r2SCAN with spin-orbit coupling predicts that AgInSeTe [I2$_1$2$_1$2$_1$, #24] has a band gap with spin-orbit coupling in r2SCAN of 0.37 eV.
DFT-r2SCAN gives AlBiO$_6$Te [P312, #149] a formation energy of -1.83 eV/atom.
DFT-HSE06 predicts that Cs$_2$Se$_2$Zn [Ibam, #72] has a calculated band gap of 3.10 eV.
DFT-r2SCAN gives BaAg2Zn3 [P6/mmm] a magnetic moment of 0.00 μB/atom.
DFT-r2SCAN gives the Ge$_3$Ti$_4$V (1 1 0) surface [I4/mcm, #140] a work function of 4.52 eV.
r2SCAN+rVV10 gives C$_5$H$_3$NI$_2$ [Fmm2, #42] a volume of 15.8 Å³/atom. In experiments on it, the volume is 16.30 Å³/atom (148 K, diffraction).
r2SCAN+rVV10 predicts that the (001) surface of Cu2HgGeTe3Se [Cm] has a surface energy of 0.45 J/m2.
DFT-r2SCAN predicts that the point defect v$_{\mathrm{O}}^{0}$ in Mg$_3$O$_6$Ru [R$\bar{3}$, #148] (O-rich growth conditions) has a formation energy of 0.43 eV.
DFT-r2SCAN gives the As$_3$LaNi$_4$O$_{12}$ (0 0 1) surface [P1, #1] (remark: perhaps lowered by a distortion) a surface energy of 0.82 J/m2.
DFT-r2SCAN gives the (10-12) surface of Ti4TaGe3 [P-31m] a work function of 4.21 eV.
DFT-HSE06 predicts that ilmenite-type CuVO3 [R-3] has a calculated band gap of 1.43 eV.
DFT-r2SCAN gives C$_2$SiTi$_3$ MAX phase a surface energy of the lowest termination of the easiest face of 2.07 J/m² and a work function of the lowest termination of the easiest face of 4.01 eV.
GW (G0W0@r2SCAN) predicts that BeP$_2$ [C2/c, #15] (start: r²SCAN) has a calculated band gap of 1.79 eV.
r2SCAN+rVV10 gives I$_2$La$_2$N [R$\bar{3}$m, #166] a density of 6.14 g/cm³, an energy above competing phases of 155 meV/atom, a cohesive energy of 4.85 eV/atom and a states at Fermi level of 0.41 per eV per atom.
DFT-r2SCAN predicts that BNb$_5$Si$_3$ [P6$_3$/mcm, #193] has a formation energy of -0.75 eV/atom.
r2SCAN+D4 gives CY$_3$ [C2/m, #12] a density of 4.48 g/cm³, an energy above competing phases of 53 meV/atom and a states at Fermi level of 0.63 per eV per atom.
r2SCAN, against HSE06's band edges gives V on Si's site in pyrochlore Sc2Si2O7 [Fd-3m] a defect's donor level, below the conduction-band bottom of 3.41 eV, a defect's acceptor level, above the valence-band top of 3.63 eV, a defect's deepest level, from the nearer band edge of 2.26 eV, a peak of the defect's emission of 2.45 eV and a defect's classical barrier to capture of 1.56 eV.
r2SCAN+rVV10 gives the Hg$_2$S$_4$Si (1 0 0) surface [I$\bar{4}$2m, #121] a surface energy of 0.35 J/m2.
r2SCAN+U gives CaNiO$_3$ [P6$_3$/mmc, #194] a density of 4.47 g/cm³ and an energy above competing phases of 82 meV/atom.
RPBE predicts that the BaRhSn$_4$ (0 1 0) surface [Cmcm, #63] has a surface energy of 0.28 J/m2.
DFT-r2SCAN gives Ba$_6$Rh [Pnma, #62] a volume of 57.9 Å³/atom.
DFT-r2SCAN gives the (103) surface of LaCo2Ge2 [I4/mmm] a work function of 3.89 eV.
DFT-r2SCAN predicts that WCaSrBaO₆ [Pc] has a density of 6.29 g/cm³, an energy above competing phases of 12 meV/atom and a cohesive energy of 6.15 eV/atom.
DFT-r2SCAN gives GaZnZr$_4$ [I422, #97] a density of 6.87 g/cm³, an energy above competing phases of 17 meV/atom, a cohesive energy of 4.87 eV/atom and a states at Fermi level of 0.67 per eV per atom.
DFT-r2SCAN gives N$_3$Sc$_4$Zn [P6$_3$/mmc, #194] (remark: with most of the surface rearranged) an elongation of the equilibrium shape of 1.18, a flatness of the equilibrium shape of 1, a share of the equilibrium shape on its main form of face of 63 %, a mean surface energy of the equilibrium shape of 1.40 J/m² and a formation energy of a 5 nm particle of -1.508 eV per atom.
DFT-r2SCAN predicts that the CoNi$_2$Ti (1 1 1) surface [P4/mmm, #123] has a work function of 4.82 eV.
DFT-r2SCAN gives Ba16WGe16Si15 [R3] a largest atomic moment of 1.00 μB, a magnetisation of 0.00 T and a lead of parallel spins over the best other order of -7 meV per magnetic atom.
DFT-r2SCAN gives La$_2$Mo$_3$O$_{12}$ [C2/c, #15] a shear modulus of 29 GPa and a Young's modulus of 75 GPa.
DFT-r2SCAN predicts that B$_2$CaHfO$_6$ [R$\bar{3}$, #148] has a volume of 11.2 Å³/atom.
DFT-r2SCAN predicts that CeRuSn [C2/m, #12] has a formation energy of -0.70 eV/atom.
DFT-HSE06 gives InLiO$_6$Si$_2$ clinopyroxene a calculated band gap of 5.69 eV.
DFT-r2SCAN gives BaMn$_2$O$_{11}$Ru$_4$ [C2/c, #15] a largest atomic moment of 3.52 μB, a magnetisation of 0.11 T, a size of the spin polarisation at Fermi level of 100 % and a lead of parallel spins over the best other order of -108 meV per magnetic atom.